We ran HSE06@PBE on a two-dimensional (2D) nanosheet of SSeSn (uniaxial strain of +1.5% in the sheet plane, transverse to the shortest primitive vector) (remark: doubtful) and found that its E_vac − E_CBM is 5.3 eV.
When CoGePt3Si3 [Pm] is calculated with DFT (PBEsol), the cell length a is 5.403 angstrom, the lattice parameter b is 3.547 angstrom, the lattice parameter c is 5.976 angstrom, the density is 11.61 g/cm^3, the average nearest-neighbor distance is 2.362 angstrom and the conventional unit cell angle β is 90.09 °.
When FeNiPdPt [Pmmm] is calculated with DFT (PBEsol), the average volume per atom is 13 Å^3/atom.
When HfZr3O8 [P-4m2] (+1.6% biaxial strain in the (001) plane) is calculated with PBEsol0, the theoretical energy band gap is 6.2 eV.
When HfTa2Nb2C5 [P-1] (C2/m order) is calculated with DFT (PBEsol), the near-Fermi-level density of states (DOS, window half-width ≈ 0.4 eV) is 0.316 states/eV per atom and the configurational energy (Cm ordering taken as zero) is 0.091 meV atom⁻¹.
When Au4PO4Br [C2/m] is calculated with DFT (PBEsol), the cell length a is 12.22 angstrom, the lattice parameter c is 8.534 angstrom, the density is 9.813 g/cm^3 and the conventional unit cell angle β is 117.3 °.
When a two-dimensional (2D) nanosheet of I3Sb is calculated with DFT (PBE), the direction-averaged hole mass mh (harmonic mean) is 1.718 m_0.
When Al6NP3Sb2 [P3m1] (at 3 gigapascals) is calculated with DFT (PBE), the average volume per atom is 21 Å^3/atom.
We ran PET-MAD-S 1.6 (machine-learned potential) on ordered Si0.5Ge0.125Sn0.375 [R3m] ((0001) in-plane biaxial strain of -0.8%) and found that its total energy per atom referenced to zero strain is 1.236 meV atom⁻¹ and its half-trace of the in-plane stress tensor (compression negative) is -0.971 GPa.
We ran MACE-MPA-0 (machine-learned potential) on PbGaAlTe4 [I222] (remark: without LO-TO splitting) and found that its highest Γ-point phonon frequency is 282 cm-1.
When Cu3Ru [Fm-3m] is calculated with DFT (LDA), the enthalpy of formation is 0.4 eV per atom.
We ran DFT (PBE) on a two-dimensional (2D) nanosheet of Br2NbSSe and found that its E_vac − E_VBM is 5.2 eV.
We ran HSEsol on Cl3FeRb [P63/mmc] ((0001) in-plane biaxial strain of -2%) and found that its max. atomic spin moment ms is 3.634 μ_B. Experiment gives unstrained Cl3FeRb (P63/mmc) an ordered moment of 2 μB (for Fe, 1.6 K, neutron powder diffraction).
When SnGeSi4 [P-1] (-1.5% uniaxial strain along [010]) is calculated with DFT (PBEsol), the average volume per atom is 22 Å^3/atom.
When ordered Sc0.5In0.5N [R-3m] is calculated with DFT (PBE), the theoretical energy band gap is 1.9 eV.
We ran r2SCAN+D3(BJ) on Li2Nb4O11 [C2/m] (remark: doubtful) and found that its direction-averaged hole mass mh (harmonic mean) is 2.375 m_0.
When ordered Ta0.125Nb0.875P [Fmm2] is calculated with MACE-MPA-0 (machine-learned potential), the frequency of the lowest Γ-point optical mode (negative values denote imaginary frequencies) is 90.81 cm-1.
We ran PBE+D3(BJ) on KBr [Pm-3m] (remark: without LO-TO splitting) and found that its highest Γ-point phonon frequency is 95 cm-1. Experimentally, KBr (Fm-3m) has a highest zone-centre phonon of 115 cm⁻¹ (film, far-infrared transmission).
When Sr2Cu3InO7 [Pmmm] (+1% uniaxial strain along [001]) is calculated with DFT (PBE), the cell length a is 3.657 angstrom, the lattice parameter b is 3.880 angstrom, the lattice parameter c is 11.66 angstrom, the density is 5.946 g/cm^3, the average nearest-neighbor distance is 2.055 angstrom and the d_min(In–first shell) is 2.331 angstrom.
We ran RPBE on Fe3Ge [Fm-3m] and found that its average volume per atom is 12 Å^3/atom. When Fe3Ge (P63/mmc) is measured, the volume is 12.21 Å³/atom (diffraction).
We ran PET-OMat-S (machine-learned potential) on CrMoN2 [Pmm2] and found that its average volume per atom is 9 Å^3/atom.
We ran DFT (PBEsol) on Al2Co2CuIr [P-4m2] (remark: not the ground state) and found that its enthalpy of formation is 0.1 eV per atom.
We ran PBE+D3(BJ) on Al2GaN3 [Immm] ((001) in-plane biaxial strain of +1%) and found that its theoretical lowest direct band-gap energy E_dir is 2.670 eV. Experiment gives Al2GaN3 (alloy, P63mc) a band gap of 4.87 eV (film, optical transmittance and reflectance).
When Cl6K2W [Fm-3m] is calculated with PW91, the enthalpy of formation is -1.4 eV per atom. Experimentally, it has a formation enthalpy of -1380 kJ/mol (single crystal, 298 K).
We ran DFT (PBE) on Lu2ScAlO6 [P4/mmm] (on the lattice of La2ScAlO6) and found that its average nearest-neighbor distance is 2.081 angstrom and its ⟨d⟩ from the Lu site to its 12 NNs is 2.794 angstrom.
When ordered Ba0.5Sr0.5TiO3 [Amm2] is calculated with DFT (PBE), the direction-averaged hole mass mh (harmonic mean) is 1.293 m_0.
We ran DFT (PBE) on CNNbZr [P4/mmm] (+3.6% (001) biaxial strain, out-of-plane dimension fixed) and found that its near-Fermi-level density of states (DOS, window half-width ≈ 0.2 eV) is 0.386 states/eV per atom and its average Fermi velocity is 7.488 10⁵ m/s.
When BeCd4Se2Te3 [Cm] is calculated with DFT (PBEsol), the theoretical lowest direct band-gap energy E_dir is 0.637 eV.
When ordered Al0.5In0.5N [P4/mmm] (cell parameters taken from ScInN2) is calculated with SCAN, the electron effective mass m* is 0.10 m_0.
We ran DFT (PBE) on ordered Si0.5Sn0.5 [C2/c] and found that its enthalpy of formation is 0.1 eV per atom.
When Cl6CsRbSn [F-43m] is calculated with optB88-vdW, the compression modulus is 17 GPa.
We ran DFT (PBE) on rock-salt InN [Fm-3m] and found that its arithmetic mean of the Voigt and Reuss shear moduli is 95.15 GPa, its Hill-averaged Young's modulus is 238.6 GPa, its stiffness matrix element C11 is 252.1 GPa, its stiffness matrix element C12 is 115.9 GPa and its stiffness matrix element C44 is 119.1 GPa.